Computed values

Sn2CaP2 (R-3m); r²SCAN+rVV10; shear elastic modulus: 37.6 GPa; Young modulus: 91.4 GPa; Poisson's ratio: 0.21; volumetric mass density: 4.65 g cm⁻³; bulk modulus B: 51.0 GPa; Ranganathan–Ostoja-Starzewski anisotropy index: 1.5
BiLa6As2Se3 (C2/m); r²SCAN+rVV10; shear elastic modulus: 38.8 GPa; Young modulus: 98.0 GPa; Poisson's ratio: 0.26; volumetric mass density: 6.61 g cm⁻³; bulk modulus B: 69.0 GPa; Ranganathan–Ostoja-Starzewski anisotropy index: 1.6
Ga2Na2GeS6 (Fdd2); DFT-r2SCAN; shear elastic modulus: 9.9 GPa; Young modulus: 26.7 GPa; Poisson's ratio: 0.35; volumetric mass density: 2.86 g cm⁻³; bulk modulus B: 27.1 GPa; Ranganathan–Ostoja-Starzewski anisotropy index: 3.4; vs measured: density 2.944 g/cm³ (orthorhombic, calculated from X-ray cell)
TiZr5N6 (C2/m); DFT-r2SCAN; shear elastic modulus: 156 GPa; Young modulus: 391 GPa; Poisson's ratio: 0.25; volumetric mass density: 6.97 g cm⁻³; bulk modulus B: 263 GPa; Ranganathan–Ostoja-Starzewski anisotropy index: 0.31
FeTaGe (Pnma); DFT-r2SCAN; shear elastic modulus: 86.8 GPa; Young modulus: 225 GPa; Poisson's ratio: 0.30; volumetric mass density: 11.8 g cm⁻³; bulk modulus B: 184 GPa; Ranganathan–Ostoja-Starzewski anisotropy index: 0.93
Cu6Y2Ba4O13 (Fmmm); DFT-r2SCAN; shear elastic modulus: 51.8 GPa; Young modulus: 134 GPa; Poisson's ratio: 0.29; volumetric mass density: 6.21 g cm⁻³; bulk modulus B: 101 GPa; Ranganathan–Ostoja-Starzewski anisotropy index: 1.0
Ti4RuPd (P4/mmm); DFT-r2SCAN; shear elastic modulus: 80.3 GPa; Young modulus: 207 GPa; Poisson's ratio: 0.29; volumetric mass density: 7.13 g cm⁻³; bulk modulus B: 162 GPa; Ranganathan–Ostoja-Starzewski anisotropy index: 0.17
C13H21NO3 (P2_1); r²SCAN+rVV10; shear elastic modulus: 6.0 GPa; Young modulus: 15.1 GPa; Poisson's ratio: 0.26; volumetric mass density: 1.28 g cm⁻³; bulk modulus B: 10.5 GPa; Ranganathan–Ostoja-Starzewski anisotropy index: 1.5
IrS2 (Pnma); DFT-r2SCAN; shear elastic modulus: 82.0 GPa; Young modulus: 205 GPa; Poisson's ratio: 0.25; volumetric mass density: 8.43 g cm⁻³; bulk modulus B: 137 GPa; Ranganathan–Ostoja-Starzewski anisotropy index: 0.22; vs measured: density 8.43 g/cm³ (300 K)
BaLiGe2 (Pnma); DFT-r2SCAN; shear elastic modulus: 27.1 GPa; Young modulus: 66.0 GPa; Poisson's ratio: 0.22; volumetric mass density: 4.68 g cm⁻³; bulk modulus B: 38.5 GPa; Ranganathan–Ostoja-Starzewski anisotropy index: 0.62
AlLiRb2As2 (Ibam); r²SCAN+rVV10; shear elastic modulus: 16.4 GPa; Young modulus: 40.8 GPa; Poisson's ratio: 0.25; volumetric mass density: 3.73 g cm⁻³; bulk modulus B: 26.6 GPa; Ranganathan–Ostoja-Starzewski anisotropy index: 1.1
NbNaO2 (P6_3/mmc); DFT-r2SCAN; shear elastic modulus: 112 GPa; Young modulus: 273 GPa; Poisson's ratio: 0.22; volumetric mass density: 5.64 g cm⁻³; bulk modulus B: 158 GPa; Ranganathan–Ostoja-Starzewski anisotropy index: 0.40
Ga2Ru2CaB (P4/mmm); DFT-r2SCAN; shear elastic modulus: 84.2 GPa; Young modulus: 209 GPa; Poisson's ratio: 0.24; volumetric mass density: 6.84 g cm⁻³; bulk modulus B: 131 GPa; Ranganathan–Ostoja-Starzewski anisotropy index: 0.71
Ta3Fe2Ru (P4/mmm); DFT-r2SCAN; shear elastic modulus: 87.6 GPa; Young modulus: 233 GPa; Poisson's ratio: 0.33; volumetric mass density: 14.1 g cm⁻³; bulk modulus B: 232 GPa; Ranganathan–Ostoja-Starzewski anisotropy index: 0.08
TaNb6Pd (I4/mmm); DFT-r2SCAN; shear elastic modulus: 57.8 GPa; Young modulus: 157 GPa; Poisson's ratio: 0.36; volumetric mass density: 9.96 g cm⁻³; bulk modulus B: 186 GPa; Ranganathan–Ostoja-Starzewski anisotropy index: 0.08
Zr3HfO8 (P-1); DFT-r2SCAN; shear elastic modulus: 94.6 GPa; Young modulus: 244 GPa; Poisson's ratio: 0.29; volumetric mass density: 6.84 g cm⁻³; bulk modulus B: 181 GPa; Ranganathan–Ostoja-Starzewski anisotropy index: 0.70
Sc3MnAg3Se8 (R-3m); DFT-r2SCAN; shear elastic modulus: 15.6 GPa; Young modulus: 43.0 GPa; Poisson's ratio: 0.38; volumetric mass density: 5.54 g cm⁻³; bulk modulus B: 58.4 GPa; Ranganathan–Ostoja-Starzewski anisotropy index: 3.9
Hf2MoPd (P4/mmm); DFT-r2SCAN; shear elastic modulus: 60.9 GPa; Young modulus: 163 GPa; Poisson's ratio: 0.33; volumetric mass density: 12.9 g cm⁻³; bulk modulus B: 164 GPa; Ranganathan–Ostoja-Starzewski anisotropy index: 0.11
CoSi (P2_1/c); DFT-r2SCAN; shear elastic modulus: 134 GPa; Young modulus: 339 GPa; Poisson's ratio: 0.26; volumetric mass density: 6.85 g cm⁻³; bulk modulus B: 234 GPa; Ranganathan–Ostoja-Starzewski anisotropy index: 0.25; vs measured: CoSi (B20, P213): density 6.5 g/cm³; CoSi (P213): bulk modulus 207 GPa
AuAgSe2 (P2_1/c); DFT-r2SCAN; shear elastic modulus: 13.8 GPa; Young modulus: 37.6 GPa; Poisson's ratio: 0.36; volumetric mass density: 8.38 g cm⁻³; bulk modulus B: 41.6 GPa; Ranganathan–Ostoja-Starzewski anisotropy index: 3.2
Al4Sb3As (P-43m); r²SCAN+rVV10; shear elastic modulus: 34.7 GPa; Young modulus: 87.5 GPa; Poisson's ratio: 0.26; volumetric mass density: 4.14 g cm⁻³; bulk modulus B: 61.2 GPa; Ranganathan–Ostoja-Starzewski anisotropy index: 0.46
Ga6Sc2La (P6/mmm); DFT-r2SCAN; shear elastic modulus: 51.3 GPa; Young modulus: 127 GPa; Poisson's ratio: 0.23; volumetric mass density: 5.82 g cm⁻³; bulk modulus B: 75.5 GPa; Ranganathan–Ostoja-Starzewski anisotropy index: 0.33
Bi2CrSc6 (P-62m); DFT-r2SCAN; shear elastic modulus: 43.3 GPa; Young modulus: 106 GPa; Poisson's ratio: 0.23; volumetric mass density: 5.72 g cm⁻³; bulk modulus B: 64.1 GPa; Ranganathan–Ostoja-Starzewski anisotropy index: 0.09
MgCdSeS (R3m); r²SCAN+rVV10; shear elastic modulus: 16.9 GPa; Young modulus: 46.1 GPa; Poisson's ratio: 0.36; volumetric mass density: 4.05 g cm⁻³; bulk modulus B: 55.9 GPa; Ranganathan–Ostoja-Starzewski anisotropy index: 1.4
Co2HoSi2 (I4/mmm); DFT-r2SCAN; shear elastic modulus: 110 GPa; Young modulus: 270 GPa; Poisson's ratio: 0.22; volumetric mass density: 7.90 g cm⁻³; bulk modulus B: 162 GPa; Ranganathan–Ostoja-Starzewski anisotropy index: 0.18
NbTa2B4 (Immm); DFT-r2SCAN; shear elastic modulus: 224 GPa; Young modulus: 538 GPa; Poisson's ratio: 0.20; volumetric mass density: 11.4 g cm⁻³; bulk modulus B: 301 GPa; Ranganathan–Ostoja-Starzewski anisotropy index: 0.13
GaZnCuSe3 (Cm); DFT-r2SCAN; shear elastic modulus: 30.8 GPa; Young modulus: 80.1 GPa; Poisson's ratio: 0.30; volumetric mass density: 5.44 g cm⁻³; bulk modulus B: 67.4 GPa; Ranganathan–Ostoja-Starzewski anisotropy index: 0.80
TiCrRhZn (F-43m); DFT-r2SCAN; shear elastic modulus: 85.4 GPa; Young modulus: 219 GPa; Poisson's ratio: 0.28; volumetric mass density: 7.91 g cm⁻³; bulk modulus B: 165 GPa; Ranganathan–Ostoja-Starzewski anisotropy index: 0.69
PtSr6Ba2 (Fm-3m); DFT-r2SCAN; shear elastic modulus: 6.6 GPa; Young modulus: 16.8 GPa; Poisson's ratio: 0.27; volumetric mass density: 3.49 g cm⁻³; bulk modulus B: 12.1 GPa; Ranganathan–Ostoja-Starzewski anisotropy index: 1.4
PdMn2N (R-3m); DFT-r2SCAN; shear elastic modulus: 71.4 GPa; Young modulus: 183 GPa; Poisson's ratio: 0.28; volumetric mass density: 7.83 g cm⁻³; bulk modulus B: 139 GPa; Ranganathan–Ostoja-Starzewski anisotropy index: 0.52
Au2PdSrGe (Imm2); DFT-r2SCAN; shear elastic modulus: 20.4 GPa; Young modulus: 56.8 GPa; Poisson's ratio: 0.39; volumetric mass density: 10.4 g cm⁻³; bulk modulus B: 82.4 GPa; Ranganathan–Ostoja-Starzewski anisotropy index: 0.55
C18H20N4 (P-1); r²SCAN+rVV10; shear elastic modulus: 4.6 GPa; Young modulus: 12.1 GPa; Poisson's ratio: 0.32; volumetric mass density: 1.32 g cm⁻³; bulk modulus B: 9.8 GPa; Ranganathan–Ostoja-Starzewski anisotropy index: 5.8